Calculated properties

| Compound | Symmetry | System | measured | Theory | Remark | Result |
|---|---|---|---|---|---|---|
| zinc(II) oxide | F4̄3m, no. 216 | (111)-plane biaxial strain: +3% | unstrained ZnO (wurtzite, P63mc): hole mass = 0.59 m_e | r2SCAN meta-GGA | - | orientationally averaged effective hole mass (harmonic average) 0.572 m₀; total energy per atom referenced to zero strain 16.74 meV/atom; average of the two in-plane principal stresses (tension taken as positive) 7.531 GPa |
| NbRuCo3Cu3 | P-4m2 | - | - | DFT (PBEsol) | - | atomic volume 12.0 Å³ per atom |
| PdSn₄ | Ccce, no. 68 | uniaxial [001] strain of -1.5% | unstrained PdSn4 (Ccce): volume = 23.55 Å³/atom (diffraction) | DFT (PBE) | - | atomic volume 25.5 Å³ per atom |
| heazlewoodite (trinickel disulfide) | - | uniaxial [112̄0] strain of -2.4% | unstrained Ni3S2 (heazelwoodite, rhombohedral, R32): a = 5.746, c = 7.134 Å; unstrained Ni3S2 (heazlewoodite, R32): density = 5.82 g/cm³ (measured specific gravity, natural mineral) | DFT (PBEsol) | - | length of lattice vector c 7.034 angstrom; density 6.255 g/cm^3; mean nearest-neighbour distance 2.196 angstrom; distance from nickel to the closest atom in its first coordination shell 2.194 angstrom; maximum first-shell bond length around nickel 2.510 angstrom; average strain perpendicular to the loading direction 0.851 % |
| Ga₃AlN₄ | Cm, no. 8 | - | - | DFT-LDA | - | atomic volume 10.9 Å³ per atom |
| KTlBr₂ | P3̄m1, no. 164 | - | - | DFT (PBEsol) | - | frequency of the lowest Γ-point optical mode (negative values denote imaginary frequencies) 40.05 cm-1; ⟨ε_∞⟩ 3.608; long-wavelength refractive index n_∞ averaged over polarisation directions 1.899; linear birefringence (e-ray index minus o-ray index) -0.021 |
| SbTaC2 | P3m1 | - | - | SevenNet-0 (machine-learned potential) | doubtful: it includes the strain energy of another functional's geometry | ΔE_f 0.53 eV/atom |
| chalcopyrite copper gallium selenide | - | (001)-plane biaxial strain: +3% | - | DFT (PBE) | - | strain perpendicular to the (001) plane -3.511 % |